DFT results

GaAlNP(11-20) surface (R3m, No. 160) (film 5.3 angstroms in thickness) was studied in DFT-PBEsol, where its CBM depth below vacuum equals 4.69 eV.

The (100) surface of orthorhombic MgGeN2 (Pna21) (5.5 Å film) was studied in WC, where its calculated VBM–CBM gap equals 1.60 eV. Measurements on MgGeN2 (Pna21) find a band gap of 4.28 eV (film, optical transmittance).

WMoSi4(010) surface (Cmmm, No. 65) (film 15.6 angstroms in thickness) was studied in r2SCAN+rVV10, where its calculated VBM–CBM gap equals 0.00 eV.

Within DFT (LDA), the (10-10) surface of Al5GaN6 (P31m) (4.7 Å film) is found to have a CBM depth below vacuum of 3.69 eV.